LDA gives LiAlS2 (P-4m2) a volume of 18.9 Å3/atom.
GGA-PBEsol gives NiAu (R-3m) a volume of 14.0 Å3/atom.
LDA gives CdAlSbSe (R3m) (-3.6% (0001) biaxial strain) a volume of 26.3 Å3/atom.
Tersoff (force field) predicts that open-framework Si (Si24) has a volume of 22.0 Å3/atom. As measured, Si (Fd-3m) has a volume of 20.02 Å³/atom (298 K, diffraction).
r²SCAN gives Cs2Bi2O5 (P1) a volume of 22.8 Å3/atom.
vdW-DF2 gives tetragonal ZrO2 a volume of 12.2 Å3/atom. In the lab, ZrO2 (P42/nmc) shows a volume of 11.13 Å³/atom (diffraction).
r2SCAN+rVV10 gives SrN6 (Fddd) (under 7.5 GPa pressure) a volume of 12.8 Å3/atom.
r²SCAN predicts that In3GaSb4 (I-42m) has a volume of 33.5 Å3/atom.
PET-OMAD-S (machine-learned potential) gives Ag2InGaSSe3 (P1) a volume of 24.8 Å3/atom.
rVV10 gives CH4 (C2/c) (at 4 GPa) a volume of 6.4 Å3/atom.
GGA-PBEsol predicts that Cd5Zn3Se4Te4 (R3m) has a volume of 28.8 Å3/atom.
SOGGA predicts that Mg2Zn2S3Te (R3m) has a volume of 22.8 Å3/atom.
MACE-MPA-0 (machine-learned potential) predicts that Sc2AlN3 (I4/mmm) (-1% (001) biaxial strain) has a volume of 10.6 Å3/atom.
GGA-PBEsol predicts that CsKBe2Br6 (Cm) (+0.75% biaxial strain in the (100) plane) has a volume of 31.7 Å3/atom.
PET-MAD-S 1.6 (machine-learned potential) gives FrCsPb2F6 (Fm-3m) (-2.4% (111) biaxial strain) a volume of 22.3 Å3/atom.
HSE gives Ta2CrCo (Fm-3m) a volume of 14.6 Å3/atom.
MACE-MPA-0 (machine-learned potential) predicts that MgCdZnO3 (P-3m1) (-1% uniaxial strain along [0001]) has a volume of 11.0 Å3/atom.
optB88-vdW predicts that VIr3 (Pm-3m) (-1.5% uniaxial strain along [001]) has a volume of 14.0 Å3/atom. In experiments on unstrained VIr3 (Pm-3m), the volume is 13.83 Å³/atom (diffraction).
HSE gives Sc2SnSe3S (Cm) a volume of 26.0 Å3/atom.
HSE predicts that RbBrCl2 (R-3m) has a volume of 32.4 Å3/atom.
LDA predicts that ZrAuGe2 (P4/mmm) has a volume of 17.2 Å3/atom.
rVV10 predicts that YTeBr (Pmmn) (+1% biaxial strain in the (001) plane) has a volume of 35.6 Å3/atom.
r²SCAN gives Ba2MgAu (Amm2) a volume of 38.5 Å3/atom.
LDA predicts that monoclinic Ga2O3 (+2% (001) biaxial strain) has a volume of 10.7 Å3/atom. In the lab, unstrained Ga2O3 (C2/m) shows a volume of 10.44 Å³/atom (273 K, diffraction).